{"formula": "orthorhombic CuSiO3", "sg": "Pmma", "case": "-3% uniaxial strain along [010]", "xc": "PBEsol+DMFT", "remark": "not the ground state", "calculated band gap [eV]": 3.60, "measured": "unstrained CuSiO3 (dehydrated dioptase, R-3): band gap = 3.52 eV (powder, 300 K, UV-VIS reflectance)"}
{"formula": "4H-ZnS", "case": "+2.4% uniaxial strain along [11-20]", "xc": "GGA-PBEsol", "lowest optical phonon at the zone centre (negative if imaginary) [cm⁻¹]": 54.59, "mean lattice thermal conductivity at 300 K [W/(m K)]": 30.45, "lattice thermal conductivity across the c axis at 300 K [W/(m K)]": 30.95, "lattice thermal conductivity along the c axis at 300 K [W/(m K)]": 29.43, "mean lattice thermal conductivity at 300 K with a single isotope of each element [W/(m K)]": 33.61, "measured": "unstrained ZnS (F-43m): thermal conductivity = 27 W/(m K) (m-ZnS grade); unstrained ZnS (cubic, F-43m): thermal conductivity = 26.6 W/(m K) (single crystal, 298 K); unstrained ZnS (wurtzite, P63mc): thermal conductivity = 27 W/(m K) (in the basal plane)"}
{"formula": "RbKCaO2", "sg": "I4mm", "xc": "r²SCAN", "density [g/cm³]": 2.623, "mean distance to the nearest neighbour [Å]": 2.370, "lattice constant a [Å]": 4.020, "lattice constant c [Å]": 15.41, "mean distance from the Ca site to its 2 nearest neighbours [Å]": 2.090}
{"formula": "orthorhombic Pd2MgO3", "sg": "Immm", "xc": "WC", "remark": "doubtful: it includes the strain energy of another functional's geometry", "formation energy [eV/atom]": -1.02}
{"formula": "alpha-Sn", "sg": "Fd-3m", "xc": "r²SCAN", "highest zone-centre vibration of the computed cell [cm⁻¹]": 189.6, "Poisson's ratio (Hill average)": 0.256, "longitudinal speed of sound in a polycrystal [km/s]": 3.711, "transverse speed of sound in a polycrystal [km/s]": 2.126, "elastic Debye temperature [K]": 214.2, "measured": "Debye temperature = 210 K (gray, calorimetric, low-temperature limit); Sn (I41/amd): longitudinal speed of sound = 3.43 km/s, transverse speed of sound = 1594 m/s (293 K); Sn (tetragonal, I41/amd): Poisson's ratio = 0.33 (298 K)"}
{"formula": "monoclinic BiSn2Zn2P2As", "sg": "C2", "xc": "r²SCAN", "volume [Å³/atom]": 25.9}
{"formula": "trigonal ordered MgSe0.5Te0.5", "sg": "P3m1", "case": "at 6 GPa", "xc": "GGA-PBEsol", "volume [Å³/atom]": 26.3}
{"formula": "H2As2ZrO6", "sg": "P-3m1", "case": "on the lattice of H2P2ZrO6", "xc": "HSE06+D3", "lowest optical phonon at the zone centre (negative if imaginary) [cm⁻¹]": -149.3}